Simulation summary

[r2SCAN] Pb2PdUS5 in Cmc21: largest spin moment within a sphere = 1.27 μB, mean spin splitting in the top 1 eV of filled states = 0.009 eV, mean spin splitting in the bottom 1 eV of empty states = 0.002 eV, best other order less best altermagnet = 0.7 meV per magnetic atom
[r²SCAN+U] Rb2NiF4 in I4/mmm: largest spin moment within a sphere = 1.74 μB
[r²SCAN+U+rVV10] CoGa2Cl8 in C2/c: largest spin moment within a sphere = 2.68 μB
[r²SCAN+U+rVV10] Mn(N2H5)2(SO4)2 in P-1: largest spin moment within a sphere = 4.27 μB
[r2SCAN] Ca2AgCoN2 in Pmmm: largest spin moment within a sphere = 1.37 μB
[r2SCAN] V2IrPd3 in Pmm2: largest spin moment within a sphere = 1.38 μB
[r²SCAN+U] NpTaO5 in C2/c: largest spin moment within a sphere = 1.71 μB
[r²SCAN+rVV10] YbMn2Sb2 in P-3m1: largest spin moment within a sphere = 4.18 μB; vs experiment: ordered moment 3.6 μB (for Mn, give or take 0.1, by neutron diffraction)
[r2SCAN] GdWO4Cl in C2/m: largest spin moment within a sphere = 6.88 μB
[r²SCAN+rVV10] Cs2RuBr2F4 in Fmmm: largest spin moment within a sphere = 1.16 μB
[r²SCAN+U+rVV10] pyrochroite Mn(OH)2 in P-3m1: largest spin moment within a sphere = 4.29 μB; vs experiment: ordered moment 4.9 μB (trigonal, for Mn, 4.2 K)
[r2SCAN] CoPt4 in R-3m: largest spin moment within a sphere = 2.21 μB